Computed values

TiMnO₃ (space group R3c), -2.25% isotropic strain within the (0001) plane by PBEsol -> largest spin moment on one atom 3.940 μB, energy relative to the unstrained cell 10.14 meV/atom, mean in-plane stress, positive in tension -6.481 GPa; vs observed: unstrained TiMnO3 (R3c): ordered moment = 3.9 μB (for Mn, 2 K, neutron diffraction)
GaCuF₂Cl₂ (space group P4mm) by PBE+D3(BJ) -> formation energy -1.24 eV per atom
AlGaIn₂N₄ (space group P3m1), P3m1-ordered, unlike-pair fraction 10% by PBEsol -> density 6.034 g/cm³, mean distance to the nearest neighbour 1.990 Å, lattice constant a 3.332 Å, lattice constant c 21.89 Å
SnGe (space group P63mc), +1.2% biaxial strain in the (11-20) plane by PBE -> strain normal to the (11-20) plane -0.668 %
TiZrPbCaO₆ (space group Pm), +3% isotropic strain within the (010) plane by PBE (remark: doubtful) -> electron effective mass 1.12 electron masses
Ti₃WSe₅TeS₂ (space group P3m1), under +1.5% shear between [11̄00] and [0001] by LDA -> density of states within about 0.4 eV of the Fermi level 0.449 states/eV per atom
Zn₄Co₃MgO₈ (space group P3m1) by PBE+U -> calculated gap between filled and empty bands at the mesh's k-points, which can be wider than the band gap (0 if under 0.1 eV) 0.84 eV
VSSe, sheet by HSE06 -> electron affinity 5.47 eV
pyrite-type PdSe₂ by SevenNet-0 (machine-learned potential) -> volume 20.3 Å³ per atom; vs observed: PdSe2 (Pbca): volume = 21.20 Å³/atom (diffraction)
Al₃Ga₃As₅Sb (space group P3m1), +2% biaxial strain parallel to (0001), zero out-of-plane strain by r2SCAN -> lowest optical phonon at the zone centre (negative if imaginary) 39.30 cm⁻¹
Ge₂WCrTe₆, atomically thin sheet by PBEsol -> lattice constant a 6.788 Å, mean distance to the nearest neighbour 2.598 Å, height between the outermost atoms 3.430 Å, shortest distance from W to its first shell of neighbours 2.748 Å, longest distance from W to its first shell of neighbours 2.748 Å
MoTe2, sheet, +1.5% biaxial strain in its plane by PBE -> work function 4.59 eV
ordered In₀.₇₅Ga₀.₂₅Se, atomically thin sheet, biaxial in-plane strain ε = +2% by HSE06@PBE -> calculated band gap 2.06 eV
BiBr₃ (space group P3̄1m) by PBE+D3(BJ) (remark: without LO-TO splitting) -> highest zone-center phonon 165 cm⁻¹
AlYN₂ (space group P4/mmm), with the lattice vectors of YScN₂ by BLYP (remark: doubtful: the gap is so narrow that the bands may be crossed or inverted) -> calculated band gap 0.14 eV
perovskite MnRbF₃ (space group Pm3̄m) by PBEsol (remark: doubtful) -> hole mass (harmonic mean over directions) 2.915 m_e